First-principles data

Within DFT (r2SCAN), Au4Cu2Pd3In3 (space group P3m1) is found to have a formation enthalpy of -0.03 eV/atom.
Within DFT-PBEsol, cubic LaScO3 is found to have a formation enthalpy of -3.44 eV/atom.
Within DFT (LDA), Sc2YAlO6 (space group R3) (remark: doubtful: it includes the strain energy of another functional's geometry) is found to have a formation enthalpy of -3.70 eV/atom.
Within DFT-PBE, PbCdSTe (space group Pmmn) is found to have a formation enthalpy of -0.40 eV/atom.
Mn3InN (space group Pm-3m) was studied in DFT-PBE, where its formation enthalpy equals -0.13 eV/atom.
Within PET-MAD-S 1.6+D3(BJ) (machine-learned potential), willemite-II Si3N4 (space group I-43d) is found to have a formation enthalpy of -1.28 eV/atom. Measurements on Si3N4 (P63) find a formation enthalpy of -828 kJ/mol (powder, 298.15 K, fluorine combustion calorimetry).
HfTaSe4 (space group P2/m) was studied in PBE+D3(BJ), where its formation enthalpy equals -1.04 eV/atom.
Within DFT (r2SCAN), PbCaZrNbO6 (space group F-43m) (remark: doubtful: it includes the strain energy of another functional's geometry) is found to have a formation enthalpy of -2.83 eV/atom.
Within WC, SrPbSn2O6 (space group Pmm2) (remark: doubtful: it includes the strain energy of another functional's geometry) is found to have a formation enthalpy of -1.85 eV/atom.
Al2PAs (space group R3m) was studied in MACE-MPA-0 (machine-learned potential), where its formation enthalpy equals -0.55 eV/atom.
Within PET-OMAD-S (machine-learned potential), LiAgIn2Se4 (space group I-4) is found to have a formation enthalpy of -0.60 eV/atom.
Within MACE-MPA-0 (machine-learned potential), TaV3C4 (space group Pm-3m) is found to have a formation enthalpy of -0.47 eV/atom.
Within DFT (LDA), Nb2W2SSe7 (space group Pm) (remark: doubtful: it includes the strain energy of another functional's geometry) is found to have a formation enthalpy of -0.78 eV/atom.
SnGeO4 (space group I-4m2) was studied in DFT-PBE, where its formation enthalpy equals -1.52 eV/atom.
FeNbSe4 (space group P2/m) was studied in DFT-PBEsol (remark: doubtful: it includes the strain energy of another functional's geometry), where its formation enthalpy equals -0.47 eV/atom.
Within DFT (r2SCAN), KPb2PCl2 (space group P-6m2) is found to have a formation enthalpy of -1.07 eV/atom.
Within rSCAN, VN (space group P63/mmc) is found to have a formation enthalpy of -1.26 eV/atom. When VN (B1, Fm-3m) is measured, the formation enthalpy is -217.3 kJ/mol.
SnGe3HfSiN8 (space group Pm) was studied in PET-OMAD-S (machine-learned potential), where its formation enthalpy equals -0.44 eV/atom.
Within DFT-PBEsol, LiPb2ReO6 (space group Fm-3m) is found to have a formation enthalpy of -1.55 eV/atom.
BaMnPbBi (space group Imm2) was studied in vdW-DF-cx (remark: doubtful: it includes the strain energy of another functional's geometry), where its formation enthalpy equals -0.19 eV/atom.
TiPtSe4 (space group P2/m) was studied in rVV10, where its formation enthalpy equals -0.64 eV/atom.
Within DFT (LDA), Pb2TiTaO6 (space group P4/mmm) (remark: doubtful: it includes the strain energy of another functional's geometry) is found to have a formation enthalpy of -2.52 eV/atom.
SrPbZr2O6 (space group Pmm2) was studied in PW91 (remark: doubtful: it includes the strain energy of another functional's geometry), where its formation enthalpy equals -2.97 eV/atom.
W2Re2Se7Te (space group Pm) was studied in DFT (LDA) (remark: doubtful: it includes the strain energy of another functional's geometry), where its formation enthalpy equals -0.31 eV/atom.
Within r2SCAN+rVV10, Sc2Se3 (space group R-3m) (remark: doubtful: it includes the strain energy of another functional's geometry) is found to have a formation enthalpy of -1.91 eV/atom.
PbSb2O6-type CaSb2O6 was studied in DFT (LDA) (remark: doubtful: it includes the strain energy of another functional's geometry), where its formation enthalpy equals -2.23 eV/atom.
Mo2WS9 (space group P-3m1) was studied in revPBE (remark: doubtful: it includes the strain energy of another functional's geometry), where its formation enthalpy equals 0.03 eV/atom.
LaRh4Co3O12 (space group Im-3) was studied in PBE+U, where its formation enthalpy equals -1.57 eV/atom.
Within DFT-PBEsol, CaTiB4C4 (space group P4/m) is found to have a formation enthalpy of -0.23 eV/atom.
Within DFT-PBEsol, SbB3N4 (space group Pmm2) (remark: doubtful: it includes the strain energy of another functional's geometry) is found to have a formation enthalpy of -0.03 eV/atom.
SrAl2HfO6 (space group P4/mmm) was studied in DFT-PBEsol, where its formation enthalpy equals -2.98 eV/atom.
Within DFT (LDA), YPtAl (space group P-62m) is found to have a formation enthalpy of -1.16 eV/atom.